{"compound": "GaAlN2", "space_group": "P4/mmm", "method": "N12", "V/N [Å^3/atom]": 9}
{"compound": "KHf2N3", "space_group": "P-3m1", "method": "DFT (LDA)", "electron effective mass [m_0]": 0.53}
{"compound": "Pt2SeS", "space_group": "Fmmm", "system": "-2.25% uniaxial strain along [100], other dimensions held", "method": "rev-vdW-DF2", "lowest optical-branch frequency at the BZ center (negative for an imaginary mode) [1/cm]": 63.82}
{"compound": "RuRh3Ga4", "space_group": "P4/mmm", "method": "PET-OMAD-S (machine-learned potential)", "remark": "without LO-TO splitting", "maximum zone-center phonon frequency (no LO-TO splitting) [1/cm]": 239}
{"compound": "Sr2CuAl", "space_group": "R3m", "method": "HISS+SOC", "calculated band gap [eV]": 0.0}
{"compound": "Cu2NiSiO4", "space_group": "#10", "system": "under uniaxial strain of -0.8% in the [001] direction", "method": "MACE-MPA-0 (machine-learned potential)", "lowest optical-branch frequency at the BZ center (negative for an imaginary mode) [1/cm]": 100.4}
{"compound": "GdRhH6", "space_group": "#166", "method": "DFT-PBEsol", "total magnetic moment per atom [μB per atom]": 0.9}
{"compound": "NiPt2Cu", "space_group": "#47", "method": "DFT-r2SCAN", "lowest optical-branch frequency at the BZ center (negative for an imaginary mode) [1/cm]": -76.76}
{"compound": "TaSTe", "space_group": "#216", "method": "DFT-r2SCAN", "lowest optical-branch frequency at the BZ center (negative for an imaginary mode) [1/cm]": 70.36}
{"compound": "BaCdO2", "space_group": "#166", "method": "HLE16", "calculated minimum direct band gap [eV]": 3.160}
{"compound": "D022 VNi3", "system": "under uniaxial strain of +1.6% in the [001] direction", "method": "DFT-r2SCAN", "calculated band gap [eV]": 0.0}
{"compound": "InCuHfSe3", "space_group": "#63", "method": "PET-OMAD-S (machine-learned potential)", "Voigt–Reuss–Hill shear modulus [GPa]": 22.44, "modulus of elasticity (Hill average) [GPa]": 56.95, "polycrystalline Poisson's ratio ν (Hill average)": 0.269, "longitudinal wave velocity of the polycrystalline aggregate [km s⁻¹]": 3.084, "aggregate shear-wave velocity VS [km s⁻¹]": 1.733, "Debye temperature from elastic wave velocities [K]": 204.9}
{"compound": "PdGe", "space_group": "P213", "system": "at 5 GPa", "method": "DFT (LDA)", "V/N [Å^3/atom]": 15, "measured": "PdGe (Pnma) at ambient pressure: volume = 15.75 Å³/atom (diffraction)"}
{"compound": "NbMoN", "space_group": "P4/nmm", "system": "-2% biaxial strain in the (001) plane", "method": "DFT-r2SCAN", "V/N [Å^3/atom]": 12}
{"compound": "BaPb2V6O18", "space_group": "C2", "method": "MACE-MPA-0 (machine-learned potential)", "highest phonon frequency at q = 0 for the cell used in the calculation [1/cm]": 943.7}
{"compound": "K2RbBiF6", "space_group": "#146", "method": "SevenNet-l3i5 (machine-learned potential)", "Debye temperature from elastic wave velocities [K]": 204.1}
{"compound": "SrIr2Ge2", "space_group": "#69", "method": "MS-PBEl", "V/N [Å^3/atom]": 19}
{"compound": "Sb2Te2Se", "space_group": "#11", "method": "rev-vdW-DF2", "remark": "doubtful: the gap is so narrow that the bands may be crossed or inverted", "calculated minimum direct band gap [eV]": 0.366, "measured": "Sb2Te2Se (R-3m): band gap = 0.34 eV (296 K, optical transmission)"}
{"compound": "SnGe3S8", "space_group": "#1", "method": "DFT-r2SCAN", "static dielectric constant ε0": 9}
{"compound": "BaTiP2O8", "space_group": "#164", "method": "DFT-r2SCAN", "remark": "doubtful", "electron effective mass [m_0]": 1.29}
{"compound": "monoclinic Nb6C5", "space_group": "#12", "method": "DFT-PBEsol", "remark": "without LO-TO splitting", "maximum zone-center phonon frequency (no LO-TO splitting) [1/cm]": 708}
{"compound": "Ca4Pd4ZnHg", "space_group": "#12", "method": "PET-OMat-S (machine-learned potential)", "remark": "without LO-TO splitting", "maximum zone-center phonon frequency (no LO-TO splitting) [1/cm]": 205}
{"compound": "Ta4SnC2P", "space_group": "P-6m2", "method": "DFT-PBEsol", "lowest optical-branch frequency at the BZ center (negative for an imaginary mode) [1/cm]": 74.05, "phonon contribution to the basal-plane electrical resistivity at 300 K [μΩ-cm]": 17.25, "c-axis resistivity due to electron-phonon scattering at 300 K [μΩ-cm]": 42.82, "electron-phonon coupling constant λ": 0.494, "conduction-electron mean free path at 300 K [nm]": 5.983}
{"compound": "CSi7", "space_group": "#25", "method": "DFT-HSE06", "calculated band gap [eV]": 0.0}